Calculated properties

1. C22H20CoN6O10 (P-1): r2SCAN+rVV10 average QTAIM atomic volume of Co 9.4 Å³, average QTAIM atomic volume of C 8.9 Å³, average QTAIM atomic volume of O 16.6 Å³, average QTAIM atomic volume of N 13.7 Å³, average QTAIM atomic volume of H 4.4 Å³
2. orthorhombic Ag4Zn (Immm, #71): DFT (r2SCAN) (remark: metallic, and in good metals electrons carry most of the heat) K/G 4.17, speed of sound (longitudinal) 3.74 km/s, S-wave velocity VS 1.59 km/s, Debye sound velocity vD 1.80 km/s, T_Debye 210 K, glass limit of κ_lat 0.59 W/m-K
3. Rb2Te2Se3 (C2/m): r2SCAN+rVV10 unscreened plasma energy of the conduction electrons 3.12 eV, smallest eigenvalue of the unscreened plasma frequency tensor 0.38 eV, lowest plasmon frequency 2.97 eV, interband transition threshold 0.31 eV, extent of the optically clear region above the plasmon energy 0.00 eV, solar-weighted absorptance of an optically thick sample 58 %
4. Rb4Ag3F10 (I4/mmm): DFT (r2SCAN) C11 82.5 GPa, C12 28.6 GPa, C13 41.7 GPa, C33 85.5 GPa, C44 13.8 GPa, C66 14.2 GPa
5. PdCu5Si2 (Immm): DFT (r2SCAN) modulus of rigidity 58.1 GPa, E-modulus 156 GPa, ν 0.34, calculated density 8.14 g/cm³, bulk modulus of elasticity 162 GPa, universal anisotropy index A^U 0.31
6. monoclinic C11H11ClN2O4 (P2_1, #4): r2SCAN+rVV10 effective hole mass parallel to b 1.5 m_e
7. α-P3N5 (C2/c, #15): DFT (r2SCAN) calculated change in the smallest direct energy gap per unit volumetric strain -4.32 eV, bulk modulus of elasticity 150 GPa [experiment: P3N5 (Imm2): bulk modulus = 116 GPa (powder, synchrotron XRD in a diamond anvil cell to 32.6 GPa)]
8. triclinic CH8N4O4S (P-1, #2): r2SCAN + SOC valence-band spin splitting 0.00 meV, valence-band spin-splitting coefficient α 0.00 eV Å, conduction-band spin splitting 0.00 meV, spin-splitting strength α in the conduction band 0.00 eV Å
9. orthorhombic MgCu5Al7 (Imm2, #44): DFT (r2SCAN) first-neighbor distance r(Cu–Al) 2.48 Å, Cu–Cu nearest-neighbor distance 2.50 Å, Al–Al nearest-neighbor distance 2.63 Å, first-neighbor distance r(Mg–Al) 2.91 Å
10. BaMg2S3 (Immm): DFT (r2SCAN) energy separation ΔE to the next valence band 0.31 eV
11. orthorhombic Ti3V3Au2 (Pmm2, #25): DFT (r2SCAN) plasma frequency 2.54 eV, vF,rms 2.31 ×10⁵ m/s, interconnect figure of merit ρλ 19.5 ×10⁻¹⁶ Ω m², plasma frequency along the direction where it is lowest 2.01 eV, highest plasma frequency ωp in any direction 2.90 eV, ρλ product along the best axis 15.2 ×10⁻¹⁶ Ω m²
12. tetragonal Nb2PdPt9 (P4/mmm, #123): DFT (r2SCAN) average QTAIM atomic volume of Nb 11.4 Å³, average QTAIM atomic volume of Pd 14.3 Å³, average QTAIM atomic volume of Pt 16.5 Å³